We ran DFT-PBE on ScInCd2Al2O8 (space group Pm) (P = 6 GPa) and found that its lattice constant a is 5.709 Å, its lattice constant b is 3.286 Å, its lattice constant c is 9.136 Å, its density is 5.625 g/cm³, its mean distance to the nearest neighbour is 1.978 Å and its shortest distance from Al to its first shell of neighbours is 1.833 Å. When In6P5As (space group Pm) is calculated with DFT-PBEsol, the lattice constant a is 7.239 Å, the lattice constant b is 4.184 Å, the lattice constant c is 10.24 Å, the density is 4.920 g/cm³, the mean distance to the nearest neighbour is 2.550 Å and the β of the conventional cell is 90.04 °. We ran DFT-r2SCAN on MoSi7C8 (space group R3m) (uniaxial [0001] strain of +0.5%) and found that its lattice constant a is 3.086 Å, its lattice constant c is 62.24 Å, its density is 3.773 g/cm³, its mean distance to the nearest neighbour is 1.896 Å, its shortest distance from Mo to its first shell of neighbours is 2.012 Å and its longest distance from Mo to its first shell of neighbours is 2.122 Å. We ran PBE+D3(BJ) on HfTaSnS6 (space group P3m1) (at 3 GPa) and found that its lattice constant a is 3.491 Å, its lattice constant c is 16.62 Å, its density is 6.346 g/cm³, its mean distance to the nearest neighbour is 2.508 Å, its shortest distance from Hf to its first shell of neighbours is 2.507 Å and its longest distance from Hf to its first shell of neighbours is 2.509 Å. When RbKLa2Te4 (space group C2/m) (uniaxial [001] strain of +1%) is calculated with DFT-PBE, the lattice constant a is 16.96 Å, the lattice constant b is 4.727 Å, the lattice constant c is 8.287 Å, the density is 4.628 g/cm³, the mean distance to the nearest neighbour is 3.353 Å and the shortest distance from K to its first shell of neighbours is 3.634 Å. Measurements on LiFePO4 (olivine, Pnma) find a density of 3.6 g/cm³ (theoretical (X-ray) density). When LiFePO4 (space group R-3) is calculated with DFT-PBE (remark: not the ground state), the lattice constant a is 4.920 Å, the lattice constant c is 23.59 Å, the density is 3.177 g/cm³, the mean distance to the nearest neighbour is 1.669 Å, the shortest distance from Li to its first shell of neighbours is 1.829 Å and the longest distance from Li to its first shell of neighbours is 1.829 Å. In the lab, BaB2S4 (Cc) shows a = 6.646, b = 15.7, c = 6.031 Å (diffraction structure determination, on the paper's own axes). We ran DFT-PBEsol on BaB2S4 (space group Cc) (biaxially strained by +2.4% in the (100) plane) and found that its lattice constant a is 6.474 Å, its lattice constant b is 15.98 Å, its lattice constant c is 6.143 Å, its density is 3.214 g/cm³, its mean distance to the nearest neighbour is 2.040 Å and its shortest distance from Ba to its first shell of neighbours is 3.219 Å. We ran DFT-PBE on TiSiC2 (space group Cm) (P = 2 GPa) and found that its lattice constant a is 36.72 Å, its lattice constant b is 3.198 Å, its lattice constant c is 5.587 Å, its density is 3.546 g/cm³, its mean distance to the nearest neighbour is 1.925 Å and its shortest distance from Ti to its first shell of neighbours is 1.976 Å. When Hf3Nb3C4 (space group P3m1) (P = 16 GPa) is calculated with DFT-r2SCAN, the lattice constant a is 3.129 Å, the lattice constant c is 15.48 Å, the density is 10.91 g/cm³, the mean distance to the nearest neighbour is 2.169 Å, the shortest distance from Nb to its first shell of neighbours is 2.132 Å and the longest distance from Nb to its first shell of neighbours is 2.141 Å. When In6GaP5As2 (space group I4mm) (+1.6% biaxial strain in the (001) plane) is calculated with DFT-r2SCAN, the lattice constant a is 3.927 Å, the lattice constant c is 38.59 Å, the density is 5.934 g/cm³, the mean distance to the nearest neighbour is 2.661 Å, the shortest distance from P to its first shell of neighbours is 2.475 Å and the longest distance from P to its first shell of neighbours is 3.144 Å. When Sn2SiGeO8 (space group Pmmm) (-1% biaxial strain in the (001) plane) is calculated with DFT-PBEsol, the lattice constant a is 2.978 Å, the lattice constant b is 6.351 Å, the lattice constant c is 6.560 Å, the density is 6.237 g/cm³, the mean distance to the nearest neighbour is 1.895 Å and the shortest distance from Si to its first shell of neighbours is 1.784 Å. We ran PBE+U on CaFeAlO4 (space group Ccc2) and found that its lattice constant a is 8.220 Å, its lattice constant b is 16.72 Å and its lattice constant c is 6.170 Å. We ran DFT-PBEsol on Pt4GeSi3 (space group Pmn21) and found that its lattice constant a is 7.264 Å, its lattice constant b is 5.955 Å, its lattice constant c is 5.630 Å, its density is 12.78 g/cm³, its mean distance to the nearest neighbour is 2.424 Å and its shortest distance from Ge to its first shell of neighbours is 2.493 Å. We ran DFT-PBEsol on GaAl2As3 (space group P3m1) (biaxially strained by +1.2% in the (0001) plane) and found that its lattice constant a is 4.071 Å, its lattice constant c is 9.782 Å, its density is 4.122 g/cm³, its mean distance to the nearest neighbour is 2.465 Å, its shortest distance from Al to its first shell of neighbours is 2.460 Å and its longest distance from Al to its first shell of neighbours is 2.480 Å. When HfTa2NbN4 (space group P-6m2) is calculated with DFT-PBEsol, the lattice constant a is 2.982 Å, the lattice constant c is 11.05 Å, the density is 13.45 g/cm³, the mean distance to the nearest neighbour is 2.196 Å, the shortest distance from N to its first shell of neighbours is 2.176 Å and the longest distance from N to its first shell of neighbours is 2.238 Å. We ran DFT-PBEsol on Ga3N2P (space group P3m1) (biaxially strained by -3% in the (0001) plane) and found that its lattice constant a is 3.285 Å, its lattice constant c is 17.15 Å, its density is 5.558 g/cm³, its mean distance to the nearest neighbour is 2.022 Å, its shortest distance from N to its first shell of neighbours is 1.939 Å and its longest distance from N to its first shell of neighbours is 1.991 Å. We ran rev-vdW-DF2 on Ge2SbAlTe5 (space group P3m1) and found that its lattice constant a is 4.183 Å, its lattice constant c is 16.93 Å, its density is 6.033 g/cm³ and its mean distance to the nearest neighbour is 2.907 Å. When TaNbCN (space group Pm) (biaxially strained by +1% in the (001) plane) is calculated with DFT-PBEsol, the lattice constant a is 5.202 Å, the lattice constant b is 2.881 Å, the lattice constant c is 5.933 Å, the density is 11.20 g/cm³, the mean distance to the nearest neighbour is 2.234 Å and the shortest distance from Nb to its first shell of neighbours is 2.237 Å. As measured, VNi2 (Immm) has a = 2.559, b = 3.549, c = 7.641 Å (diffraction, on the paper's own axes). We ran DFT-PBEsol on MoPt2-type VNi2 (uniaxial [010] strain of -3%) and found that its lattice constant a is 2.534 Å, its lattice constant b is 3.417 Å, its lattice constant c is 7.581 Å, its density is 8.516 g/cm³, its mean distance to the nearest neighbour is 2.473 Å and its shortest distance from Ni to its first shell of neighbours is 2.472 Å. In the lab, FeSe (Cmme) shows a = 5.309, b = 5.331, c = 5.487 Å (50 K, neutron powder diffraction, on the paper's own axes). In the lab, FeSe (P4/nmm) shows a density of 6.7 g/cm³ (300 K). We ran rev-vdW-DF2 on FeSe (space group Cmme) and found that its lattice constant a is 5.085 Å, its lattice constant b is 5.177 Å, its lattice constant c is 5.574 Å, its density is 6.103 g/cm³ and its mean distance to the nearest neighbour is 2.331 Å. In experiments on unstrained BiTe (tsumoite, P-3m1), the density is 8.16 g/cm³ (measured specific gravity). When BiTe (space group R-3m) (biaxially strained by -1% in the (0001) plane) is calculated with DFT-PBE, the lattice constant a is 4.789 Å, the lattice constant c is 10.16 Å, the density is 8.305 g/cm³, the mean distance to the nearest neighbour is 3.243 Å, the shortest distance from Bi to its first shell of neighbours is 3.243 Å and the longest distance from Bi to its first shell of neighbours is 3.243 Å. We ran DFT-r2SCAN on SiGe2N4 (space group P21/m) and found that its lattice constant a is 7.877 Å, its lattice constant b is 3.020 Å, its lattice constant c is 7.900 Å, its density is 4.660 g/cm³, its mean distance to the nearest neighbour is 1.774 Å and its β of the conventional cell is 119.6 °. When LaYSc2O6 (space group P-3m1) is calculated with DFT-PBEsol, the lattice constant a is 3.644 Å, the lattice constant c is 12.21 Å, the density is 4.892 g/cm³ and the mean distance to the nearest neighbour is 2.105 Å. When LiAlW2O8 (space group P2) is calculated with DFT-PBE, the lattice constant a is 4.588 Å, the lattice constant b is 5.655 Å, the lattice constant c is 4.899 Å, the density is 6.920 g/cm³, the mean distance to the nearest neighbour is 1.874 Å and the β of the conventional cell is 90.26 °. When InBNSb (space group P3m1) (biaxially strained by +2.4% in the (0001) plane) is calculated with DFT-r2SCAN, the lattice constant a is 3.707 Å, the lattice constant c is 6.088 Å, the density is 5.989 g/cm³, the mean distance to the nearest neighbour is 1.918 Å, the shortest distance from Sb to its first shell of neighbours is 2.351 Å and the longest distance from Sb to its first shell of neighbours is 2.351 Å. We ran DFT-PBEsol on Pb2HfTiO6 (space group P4mm) (biaxially strained by -0.8% in the (110) plane) and found that its lattice constant a is 5.624 Å, its lattice constant c is 4.154 Å, its density is 9.312 g/cm³, its mean distance to the nearest neighbour is 2.042 Å, its shortest distance from Pb to its first shell of neighbours is 2.535 Å and its longest distance from Pb to its first shell of neighbours is 2.850 Å. We ran DFT-PBE on Sc2InN3 (space group Immm) (P = 2 GPa) and found that its lattice constant a is 3.242 Å, its lattice constant b is 4.572 Å, its lattice constant c is 9.652 Å, its density is 5.728 g/cm³, its mean distance to the nearest neighbour is 2.241 Å and its shortest distance from Sc to its first shell of neighbours is 2.218 Å. When La3Ag3Si2Ge (space group P-6) (biaxially strained by -1% in the (0001) plane) is calculated with DFT-r2SCAN, the lattice constant a is 7.312 Å, the lattice constant c is 4.431 Å, the density is 7.035 g/cm³, the mean distance to the nearest neighbour is 2.889 Å, the shortest distance from Si to its first shell of neighbours is 2.795 Å and the longest distance from Si to its first shell of neighbours is 3.120 Å. Measurements on GeSb2Te4 (stable, layered, R-3m) at ambient pressure find a density of 6.467 g/cm³ (calculated from lattice parameters). When GeSb2Te4 (space group I-4m2) (P = 2 GPa) is calculated with DFT-r2SCAN, the lattice constant a is 6.005 Å, the lattice constant c is 11.85 Å, the density is 6.426 g/cm³, the mean distance to the nearest neighbour is 2.963 Å, the shortest distance from Te to its first shell of neighbours is 2.908 Å and the longest distance from Te to its first shell of neighbours is 3.040 Å. We ran DFT-PBE on CuPt-ordered InGaSb2 (uniaxial [0001] strain of +2.4%) and found that its lattice constant a is 4.525 Å, its lattice constant c is 22.84 Å, its density is 5.264 g/cm³, its mean distance to the nearest neighbour is 2.762 Å, its shortest distance from In to its first shell of neighbours is 2.833 Å and its longest distance from In to its first shell of neighbours is 2.908 Å. We ran DFT-PBEsol on LiLaMgAs2 (space group Pmmm) (P = 5 GPa) and found that its lattice constant a is 3.998 Å, its lattice constant b is 4.039 Å, its lattice constant c is 6.002 Å, its density is 5.482 g/cm³, its mean distance to the nearest neighbour is 2.721 Å and its mean distance from the Mg site to its 8 nearest neighbours is 2.736 Å. We ran DFT-PBEsol on Cu2SSe (space group P3m1) (biaxially strained by +1% in the (0001) plane) and found that its lattice constant a is 3.873 Å, its lattice constant c is 16.74 Å, its density is 5.456 g/cm³, its mean distance to the nearest neighbour is 2.280 Å, its shortest distance from Se to its first shell of neighbours is 2.260 Å and its longest distance from Se to its first shell of neighbours is 2.393 Å.